DFT results

Compound & Space group & System & Method & Remark & Result & observed \\
\hline
ScLi$_{3}$As$_{2}$ & P$\bar{3}$m1 & lattice parameters set to Li$_{3}$YAs$_{2}$ values & DFT-HSE06 & - & calculated min. direct gap 1.468 eV & - \\
monoclinic gallium sesquisulfide & Cc & under uniaxial strain of -1% in the [010] direction & M11 & - & calculated min. direct gap 7.836 eV & unstrained Ga2S3 (monoclinic, Cc): band gap = 3.05 eV (single crystal, 300 K, thermoreflectance) \\
TiZr$_{2}$S$_{5}$Se & Cm & - & r2SCAN+rVV10 & - & calculated min. direct gap 0.740 eV & - \\
PtYLiSi & F$\bar{4}$3m & - & r2SCAN50 & - & calculated min. direct gap 3.886 eV & - \\
Hf$_{2}$CN$_{4}$ & P$\bar{3}$m1 & - & DFT-HSE06 & - & calculated min. direct gap 3.822 eV & - \\
CuPtSbS$_{2}$ & Cmc2$_{1}$ & - & DFT-HSE06 & doubtful & calculated min. direct gap 1.043 eV & - \\
Mg2Cd2HgTe5 & R3m & - & DD-RSH-CAM+SOC & - & calculated min. direct gap 1.327 eV & - \\
Be$_{4}$Si$_{3}$CN$_{8}$ & C2 & -3.6% [001] uniaxial strain, lateral dimensions fixed & WC & - & calculated min. direct gap 3.609 eV & - \\
Rb2K2SeS & Pmn21 & +1% biaxial strain in the (010) plane, other dimensions held & DFT-PBEsol & - & calculated min. direct gap 2.058 eV & - \\
M-yttrium tantalate & C2/c & under uniaxial strain of +2% in the [100] direction & DFT-r2SCAN & - & calculated min. direct gap 4.863 eV & unstrained YTaO4 (C2/c): band gap = 5.0 eV (transmittance) \\
Cd$_{3}$Mg$_{2}$S$_{3}$Te$_{2}$ & R3m & under uniaxial strain of -0.8% in the [11$\bar{2}$0] direction & DFT-HSE06 & - & calculated min. direct gap 0.995 eV; E(ε) − E(0) 0.278 meV per atom; σ (uniaxial, tension positive) -0.395 GPa & - \\
BaSrTe2 & R-3m & +3% uniaxial strain along [11-20], other dimensions held & DFT-r2SCAN & - & calculated min. direct gap 2.573 eV & - \\
SZO & R$\bar{3}$c & - & vdW-DF3-opt1 & - & calculated min. direct gap 3.749 eV & - \\
Al$_{2}$In$_{2}$AsSb$_{3}$ & P3m1 & - & LC-ωPBE & - & calculated min. direct gap 4.753 eV & - \\
Al$_{2}$SSe$_{2}$ & Cm & - & DFT-HSE06 & - & calculated min. direct gap 2.276 eV & - \\
AgYO$_{2}$ & C2/m & - & DFT-HSE06 & - & calculated min. direct gap 4.424 eV & - \\